Calculated properties

Formula	Symmetry	System	Theory	Remark	Result	experiment
InGaAl8As4P6	Pm	-1.5% biaxial strain in the (001) plane	GLLB-SC	-	hole mass (harmonic mean over directions) 0.334 m_e	-
rhombohedral MgZn6S7	R3m, No. 160	-	GGA-PBEsol	-	calculated band gap 2.2 eV	-
rhombohedral Sc2In2AlN5	R3m, No. 160	external pressure of 20 GPa	PET-OMat-S (machine-learned potential)	-	volume 11 Å³ per atom	-
In4TeSeS2	P1	-	PBEsol0	-	calculated smallest direct gap 2.001 eV	-
orthorhombic BaScAuTe3	Cmcm, No. 63	(001) plane strained biaxially by -1.6%	HSE06	-	longest distance from Sc to its first shell of neighbours 3.038 Å; strain normal to the (001) plane 0.876 %	-
monoclinic ZrSn3Te8	Cm, No. 8	-	r²SCAN+D3(BJ)	-	formation energy -0.3 eV per atom	-
ScHSSe	Cmc21	-	HSE06+D3(BJ)	-	calculated band gap 1.9 eV	-
monoclinic Al2B4As3PSb2	Cm, No. 8	uniaxial [010] strain of -3%	PET-OMat-S (machine-learned potential)	-	volume 18 Å³ per atom	-
orthorhombic Ca2BiI	Imma, No. 74	-	GGA-PBEsol	doubtful: the gap is so narrow that the bands may be inverted	hole mass (harmonic mean over directions) 0.178 m_e	-
monoclinic ScTaCoSi2	C2/m, No. 12	external pressure of 4 GPa	AM05	-	calculated band gap 0.0 eV	-
monoclinic Ca2Au2Ga3Al	Cm, No. 8	external pressure of 8 GPa	r²SCAN	-	longest distance from Au to its first shell of neighbours 3.049 Å; change in volume -8.102 %	-
rhombohedral Sc2GaAl3	R-3m, No. 166	-	HSE06	-	density of states within about 0.2 eV of the Fermi level 0.426 states/eV per atom; shear modulus (Hill average) 72.89 GPa; Young's modulus (Hill average) 173.4 GPa; elastic constant C11 189.6 GPa; elastic constant C12 43.08 GPa; elastic constant C13 48.14 GPa	-
V3Pd2Pt	P4/mmm	+2.4% uniaxial strain along [110], other dimensions held	TPSS	-	density of states within about 0.2 eV of the Fermi level 0.917 states/eV per atom	-
tetragonal Y6In3O2	I4/mmm, No. 139	(001) plane strained biaxially by +0.8%	MACE-MPA-0 (machine-learned potential)	-	volume 25 Å³ per atom	-
rutile TiO2	P42/mnm	-	SevenNet-l3i5 (machine-learned potential)	-	formation energy -3.0 eV per atom	formation enthalpy = -945 kJ/mol (rutile, 298.15 K)
Co2Si-type dinickel germanide	-	-	GGA-PBEsol	-	volume 11 Å³ per atom	-
B27-titanium monoboride	-	(010) plane strained biaxially by -1.2%	rVV10	-	volume 10 Å³ per atom	unstrained TiB (Pnma): volume = 10.67 Å³/atom (diffraction)
CoAlGe	P4/nmm	-	GGA-PBEsol	-	density 6.335 g/cm³; mean distance to the nearest neighbour 2.446 Å; lattice constant a 3.884 Å; lattice constant c 5.511 Å; mean distance from the Al site to its 10 nearest neighbours 2.637 Å	-
IrNi3Cu2	P-3m1	-	HSE06	doubtful	volume 12 Å³ per atom	-
cubic silver tetracyanoborate	P-43m, No. 215	-	vdW-DF-cx	-	volume 19 Å³ per atom	-
orthorhombic CaIrPd	Imma, No. 74	-	HISS	-	calculated band gap 0.0 eV	-
Pt5ZnSi	P4/mmm	-	HISS+SOC	-	volume 15 Å³ per atom	-
tetragonal Sc5PSe4	I4/m, No. 87	external pressure of 8 GPa	SG4	-	calculated band gap 0.0 eV	-
cubic Fe2MnNi	Fm-3m, No. 225	constrained to the Fe2MnPt lattice	GGA-PBEsol	-	magnetic moment 2.1 μB per atom	-